{"formula": "Tl2GeCl5Br", "sg": "I4mm", "xc": "r2SCAN", "volume per atom [Å³/atom]": 27.2}
{"formula": "AlTi2N", "sg": "P63/mmc", "xc": "HISS", "volume per atom [Å³/atom]": 12.8}
{"formula": "Cs2GeF4Br2", "sg": "I4/mmm", "xc": "HSE06", "volume per atom [Å³/atom]": 29.8}
{"formula": "Hf2B3C", "sg": "Imm2", "xc": "PBEsol", "volume per atom [Å³/atom]": 9.4}
{"formula": "Cr2Mn", "sg": "Cmcm", "case": "+1.6% biaxial strain in the (010) plane", "xc": "MEAM (force field)", "volume per atom [Å³/atom]": 12.4}
{"formula": "Sn2InAu2Sb", "sg": "P-4m2", "xc": "r2SCAN", "volume per atom [Å³/atom]": 25.3}
{"formula": "Pt5IrNb2", "sg": "I4/mmm", "xc": "PBEsol", "volume per atom [Å³/atom]": 15.3}
{"formula": "zinc-blende cuprous bromide", "xc": "LDA", "volume per atom [Å³/atom]": 21.4, "experimental value": "volume 23.03 Å³/atom (diffraction)"}
{"formula": "Au2GaSb", "sg": "R-3m", "xc": "BEEF-vdW", "volume per atom [Å³/atom]": 22.3}
{"formula": "GaZnPt", "sg": "P-62m", "xc": "r2SCAN", "volume per atom [Å³/atom]": 15.3}
{"formula": "NbTaLi2O6", "sg": "Amm2", "xc": "vdW-DF2", "volume per atom [Å³/atom]": 14.8}
{"formula": "In2Ba6ON", "sg": "Fm-3m", "xc": "LDA", "volume per atom [Å³/atom]": 31.6}
{"formula": "ZnCd3S4", "sg": "R3m", "xc": "optB88-vdW", "volume per atom [Å³/atom]": 24.4}
{"formula": "NbIn3", "sg": "Fmmm", "xc": "HSE06", "volume per atom [Å³/atom]": 20.6}
{"formula": "Al3ZnSc2", "sg": "R-3m", "case": "+1.5% biaxial strain in the (0001) plane", "xc": "r²SCAN-L", "volume per atom [Å³/atom]": 17.8}
{"formula": "VLiSe3", "sg": "Cm", "xc": "r2SCAN", "volume per atom [Å³/atom]": 25.8}
{"formula": "Ga2Ni2MgLa", "sg": "P-3m1", "xc": "PBEsol", "volume per atom [Å³/atom]": 17.6}
{"formula": "GaInCs2Se4", "sg": "C2", "xc": "r²SCAN+SOC", "volume per atom [Å³/atom]": 36.8}
{"formula": "Si2GeSn", "sg": "P3m1", "xc": "r²SCAN+SOC", "volume per atom [Å³/atom]": 24.2}
{"formula": "B2NP", "sg": "Pmn21", "case": "-2.25% uniaxial strain along [010]", "xc": "r2SCAN", "volume per atom [Å³/atom]": 8.5}
{"formula": "Zn7Se4S2Te", "sg": "Cm", "xc": "HSE06", "volume per atom [Å³/atom]": 23.0}
{"formula": "CaF2", "sg": "Fm-3m", "xc": "SevenNet-l3i5 (machine-learned potential)", "volume per atom [Å³/atom]": 14.0, "experimental value": "volume 13.50 Å³/atom (100 K, diffraction)"}
{"formula": "Y2LaCs3S6", "sg": "Cm", "xc": "PBEsol", "volume per atom [Å³/atom]": 29.2}
{"formula": "WTi4C5", "sg": "P-6m2", "xc": "MACE-MPA-0 (machine-learned potential)", "volume per atom [Å³/atom]": 10.7}